At the r2SCAN+SOC level, Zn2Y (#189) shows an enthalpy of formation of -0.41 eV/atom. Experiment gives Zn2Y (Imma) a formation enthalpy of -143.8 kJ/mol (powder, 298 K, zinc vapour pressure by dew point).

At the PET-OMat-S (machine-learned potential) level, HfTi2Os3Al6 (Imm2) shows an enthalpy of formation of -0.48 eV/atom.

According to DFT (PBEsol), Fe9Sn2Si (Immm) has an enthalpy of formation of -0.08 eV/atom.

According to DFT (r2SCAN), CdLaSi2 (#164) has an enthalpy of formation of -0.41 eV/atom.

At the DFT (LDA) level, Ni2ScGe2 (#139) (remark: doubtful: it includes the strain energy of another functional's geometry) shows an enthalpy of formation of -0.62 eV/atom.

According to hybrid DFT (HSE06), Hg2OS (Cm) has an enthalpy of formation of -0.15 eV/atom.

At the PBEsol+D3(BJ) level, Hg2Zn2TeS3 (Cm) (remark: doubtful: it includes the strain energy of another functional's geometry) shows an enthalpy of formation of -0.42 eV/atom.

At the AM05 level, Sn2Rh4VNb (#65) (remark: not the ground state; doubtful: it includes the strain energy of another functional's geometry) shows an enthalpy of formation of -0.44 eV/atom.

According to r2SCAN+D3(BJ), InK2H5 (#123) has an enthalpy of formation of -0.14 eV/atom.

At the SCAN level, Ga3AgSr2 (#25) (remark: doubtful: it includes the strain energy of another functional's geometry) shows an enthalpy of formation of -0.50 eV/atom.

At the DFT (r2SCAN) level, SnSr4Si2GeO12 (#1) shows an enthalpy of formation of -2.79 eV/atom.

According to WC, Ti2HfGeO8 (#10) (remark: doubtful: it includes the strain energy of another functional's geometry) has an enthalpy of formation of -2.92 eV/atom.